Calculated properties

Experimentally, HgSO4 (Pmn21) has a formation enthalpy of -704.17 kJ/mol (298 K).
Q: What does PBE+D3(BJ) give for mercury(II) sulfate in F-43m?
A: The formation enthalpy is -0.7 eV atom⁻¹.

Q: What does GGA-PBEsol give for Ba2LaAg5Se6 in C2/m?
A: The Se-site bond distance averaged over the first neighbor shell is 2.802 Å.

Task: estimate the GFN1-xTB (tight binding) result for InGa3N4 in P3m1 (ε_[0001] = -1%, uniaxial).
Answer: mean atomic volume 14 Å³/atom

Task: estimate the GGA-PBEsol result for Pb2O3 in P21/c (+3.6% uniaxial strain along [100], other dimensions held).
Answer: average nearest-neighbor distance ⟨dNN⟩ 2.194 Å, distance from oxygen to the closest atom in its first coordination shell 2.139 Å and longest O–X distance (X = first-shell neighbor) 2.466 Å

Task: estimate the revPBE result for SrLa2Cu2O6 in I4/mmm (ε_[100] = -2%, uniaxial).
Answer: density of states within about 0.4 eV of the Fermi energy 0.164 states/eV per atom

Q: What does EAM (force field) give for Fe2CoPd2Ni3 in C2/m (+1.6% biaxial strain in the (010) plane)?
A: The mean atomic volume is 13 Å³/atom.

Q: What does GGA-PBEsol give for LuAgV4O12 in P-1?
A: The a-axis lattice constant is 5.565 Å, the lattice parameter b is 7.095 Å, the lattice parameter c is 7.154 Å, the ρ_calc is 4.278 g/cm3, the average nearest-neighbor distance ⟨dNN⟩ is 1.761 Å and the distance from oxygen to the closest atom in its first coordination shell is 1.617 Å.

Task: estimate the GGA-PBEsol result for LaAg2 in Imma (biaxially strained by +2% in the (010) plane).
Answer: mean atomic volume 24 Å³/atom

Q: What does HSE03 give for ScGdO3 in P3m1 (remark: doubtful: the step to a band edge, which was taken from another method's bands, may not hold here)?
A: The calculated bandgap energy is 5.2 eV.

Q: What does MEAM (force field) give for wurtzite aluminium nitride in P6_3mc (ε_[11-20] = -1.5%, uniaxial)?
A: The strain energy Es is 1.480 meV per atom and the uniaxial stress σ (positive in tension) is -3.136 GPa.

Q: What does PBE+U give for SrEu2Rh8B6 in Fmmm?
A: The a-axis lattice constant is 5.595 Å, the lattice parameter b is 10.01 Å and the lattice parameter c is 17.13 Å.

Q: What does GGA-PBEsol give for SnGeSi2O8 in Cmmm?
A: The ρ_calc is 5.575 g/cm3 and the average nearest-neighbor distance ⟨dNN⟩ is 1.830 Å.

In experiments on InSb (F-43m), the band gap is 0.17 eV (sphalerite, 300 K, direct).
Task: estimate the HSE result for indium monoantimonide-I (remark: doubtful: the gap is so narrow that the bands may be crossed or inverted).
Answer: calculated bandgap energy 0.1 eV

Q: What does GGA-PBE give for Cd2Sn2S3Te in Pmmm (P = 1 GPa)?
A: The a-axis lattice constant is 4.061 Å, the lattice parameter b is 5.913 Å, the lattice parameter c is 8.125 Å, the ρ_calc is 5.840 g/cm3, the average nearest-neighbor distance ⟨dNN⟩ is 2.836 Å and the distance from tellurium to the closest atom in its first coordination shell is 2.957 Å.

Task: estimate the r²SCAN result for ScAu2FeO4 in C2/m.
Answer: a-axis lattice constant 5.482 Å, lattice parameter b 3.143 Å, lattice parameter c 12.21 Å, ρ_calc 8.815 g/cm3, average nearest-neighbor distance ⟨dNN⟩ 2.055 Å and interaxial angle β in the conventional cell 90.02 degrees

Task: estimate the r²SCAN result for Pt6TiSi2 in P-6.
Answer: mean atomic volume 15 Å³/atom

Experimentally, SbO2 (Pna21) has a volume of 12.83 Å³/atom (diffraction).
Task: estimate the GGA-PBEsol result for antimony dioxide in P4_2/mnm.
Answer: mean atomic volume 14 Å³/atom

Task: estimate the LDA result for BaSrHgBi2 in P3m1 (remark: doubtful).
Answer: density of states within about 0.2 eV of the Fermi energy 0.142 states/eV per atom

Task: estimate the GGA-PBE result for HfWO4 in Pc (sheared by +2.4% between the [001] and [010] axes).
Answer: density of states within about 0.4 eV of the Fermi energy 0.336 states/eV per atom

Q: What does GGA-PBEsol give for Hf2ZrTiO8 in Pm (biaxially strained by -1.6% in the (001) plane)?
A: The a-axis lattice constant is 5.239 Å, the lattice parameter b is 3.339 Å, the lattice parameter c is 7.659 Å, the ρ_calc is 7.971 g/cm3, the average nearest-neighbor distance ⟨dNN⟩ is 2.019 Å and the distance from oxygen to the closest atom in its first coordination shell is 1.946 Å.

Q: What does GGA-PBE give for In3Ga2P4As in R3m?
A: The formation enthalpy is -0.3 eV atom⁻¹.

Q: What does GGA-PBE give for SnGe7 in Pmm2 (under biaxial strain of +1.6% in the (001) plane, other dimensions fixed)?
A: The strain energy Es is 5.129 meV per atom and the average in-plane stress (σxx + σyy)/2 (tensile > 0) is 2.026 GPa.

Task: estimate the HSE result for LaSc2BO6 in R32.
Answer: calculated bandgap energy 5.0 eV

Q: What does PBE+D3(BJ) give for Mo2Re2S5Se3 in Pm?
A: The mean atomic volume is 18 Å³/atom.